First-principles data

1. BiAuH2F2 (space group R3m): PBE+D3 volume 15.0 Å³ per atom
2. CSi (space group Cm): RPBE density of states within about 0.2 eV of the Fermi level 0.160 states/eV per atom
3. ordered Hf<sub>0.25</sub>Zr<sub>0.5</sub>Ti<sub>0.25</sub>O<sub>2</sub> (space group Pm), uniaxial [100] strain of +2.4%: PET-MAD-S 1.6 (machine-learned potential) volume 19.9 Å³ per atom
4. LaLuO<sub>6</sub>Sc<sub>2</sub> (space group Pm): SevenNet-0+D3(BJ) (machine-learned potential) volume 12.8 Å³ per atom
5. Cu<sub>2</sub>Th (space group P6/mmm): MACE-MPA-0 (machine-learned potential) volume 19.7 Å³ per atom [expt.: volume 19.02 Å³/atom (diffraction)]
6. NZr (space group P6<sub>3</sub>/mmc): LDA+SOC density of states within about 0.2 eV of the Fermi level 0.376 states/eV per atom, mean Fermi velocity 4.602 10⁵ m/s
7. hexagonal ReB2 (space group P63/mmc): LAK volume 9.2 Å³ per atom [expt.: volume 9.08 Å³/atom (diffraction)]
8. fluorite-type CoSi<sub>2</sub>, external pressure of 1.5 GPa: LAK density of states within about 0.2 eV of the Fermi level 0.324 states/eV per atom, mean Fermi velocity 7.802 10⁵ m/s